First-principles data

GGA-PBEsol run on HfZrSi4C6 in Cm finished: bulk modulus = 189 GPa
GGA-PBEsol run on SrCu2Se2 in I4/mmm finished: bulk modulus = 70 GPa
GGA-PBEsol run on BaCd2O3 in P-3m1 finished: bulk modulus = 113 GPa
GGA-PBEsol run on LiPd2Au9 in P-3m1 finished: bulk modulus = 162 GPa
AFQMC run on B3 beryllium telluride finished: bulk modulus = 60 GPa; vs lab value: bulk modulus = 66.8 GPa (zinc blende (B3), powder, 300 K)
PET-OMAD-S (machine-learned potential) run on Nb3Ru6In2Ga in Immm finished: bulk modulus = 223 GPa
r²SCAN run on CoZnSi in P2_1/m finished: bulk modulus = 130 GPa
HSE run on Ru2CoAl3 in P4/mmm finished: bulk modulus = 213 GPa
GGA-PBEsol run on AuPd2 in I4/mmm finished: bulk modulus = 194 GPa
SevenNet-0 (machine-learned potential) run on ReAlSn in I4mm finished: bulk modulus = 114 GPa
HSE run on Ta2Pd in P4/nmm finished: bulk modulus = 210 GPa
PET-OMat-S (machine-learned potential) run on trititanium tetranitride in R-3m finished: bulk modulus = 214 GPa; vs lab value: Ti3N4 (I-43d): bulk modulus = 290 GPa (X-ray P-V equation of state in a diamond anvil cell)
GGA-PBEsol run on NaLiBe2As2 in P-3m1 finished: bulk modulus = 48 GPa
MACE-MPA-0 (machine-learned potential) run on Sr5CaSn2O2 in I4/mmm finished: bulk modulus = 47 GPa
HSE run on Cs2SeCl4Br2 in I4/mmm finished: bulk modulus = 9 GPa
SevenNet-l3i5 (machine-learned potential) run on NbVW in I4mm finished: bulk modulus = 212 GPa
GGA-PBEsol run on Y2Mn4Sn3Si in Amm2 (remark: not the ground state) finished: bulk modulus = 105 GPa
PET-OMAD-S (machine-learned potential) run on Mg2TeSe in P-4m2 finished: bulk modulus = 38 GPa
optB88-vdW run on Li2HfCl6 in R-3 finished: bulk modulus = 21 GPa
PET-MAD-S 1.6 (machine-learned potential) run on CdY3N in Pm-3m finished: bulk modulus = 92 GPa
SevenNet-l3i5 (machine-learned potential) run on Sr2HfSe4 in I4/mmm finished: bulk modulus = 51 GPa
GGA-PBEsol run on NbV2N in C2/m finished: bulk modulus = 237 GPa
GGA-PBEsol run on LaPt2As2 in I4/mmm finished: bulk modulus = 137 GPa
PET-OMat-S (machine-learned potential) run on Zn5S2Se2Te in I-4m2 finished: bulk modulus = 57 GPa